compound, space group, method, remark, result, experiment
SrIrO3, "Pnma, no. 62", r²SCAN, the magnetic order is undecided, largest atomic moment 0.14 μB; magnetisation 0.00 T; size of the spin polarisation at Fermi level 0.00 %; lead of parallel spins over the best other order -3 meV per magnetic atom, -
CrZr30TiO15N33, P1, r²SCAN, the magnetic order is undecided, largest atomic moment 0.92 μB; magnetisation 0.01 T; lead of parallel spins over the best other order 0.0 meV per magnetic atom, -
Na4LiCu5O6F2, P21/m, r²SCAN, the magnetic order is undecided, largest atomic moment 0.60 μB; magnetisation 0.11 T; size of the spin polarisation at Fermi level 76 %; lead of parallel spins over the best other order -1 meV per magnetic atom, -
NiPd, "Fd-3m, no. 227", r²SCAN, -, largest atomic moment 0.92 μB; magnetisation 0.46 T; size of the spin polarisation at Fermi level 71 %; lead of parallel spins over the best other order 69 meV per magnetic atom, -
Sr2Mn2O5, Pbam, r²SCAN, -, largest atomic moment 3.06 μB; magnetisation 0.00 T; lead of parallel spins over the best other order -82 meV per magnetic atom, "ordered moment = 3.44 μB (for Mn, 20 K, neutron powder diffraction)"
CaNiP2O7, "P-1, no. 2", r²SCAN+U, -, largest atomic moment 1.75 μB; magnetisation 0.00 T; lead of parallel spins over the best other order -2 meV per magnetic atom, -
Fe2Ga3, "P-3m1, no. 164", r²SCAN, the magnetic order is undecided, largest atomic moment 2.44 μB; magnetisation 0.00 T; size of the spin polarisation at Fermi level 0.00 %; lead of parallel spins over the best other order -2 meV per magnetic atom, -
YCu3Ti4O12, "Im-3, no. 204", r²SCAN+U, the magnetic order is undecided, largest atomic moment 0.50 μB; magnetisation 0.11 T; size of the spin polarisation at Fermi level 100 %; lead of parallel spins over the best other order 2 meV per magnetic atom, -
PrCoSi, "P4/nmm, no. 129", r²SCAN, 4f moments left out, largest atomic moment 0.87 μB; magnetisation 0.00 T; size of the spin polarisation at Fermi level 0.00 %; lead of parallel spins over the best other order -11 meV per magnetic atom, -
NaAgNi2V2O8, P-1, r²SCAN+rVV10, -, largest atomic moment 1.58 μB; magnetisation 0.00 T; lead of parallel spins over the best other order -49 meV per magnetic atom, -
SrMgNi4, "F-43m, no. 216", r²SCAN, -, largest atomic moment 0.42 μB; magnetisation 0.19 T; size of the spin polarisation at Fermi level 61 %; lead of parallel spins over the best other order 15.4 meV per magnetic atom, -
SrLa2Cu2O7, "I4mm, no. 107", r²SCAN, -, largest atomic moment 0.71 μB; magnetisation 0.00 T; lead of parallel spins over the best other order -83 meV per magnetic atom, -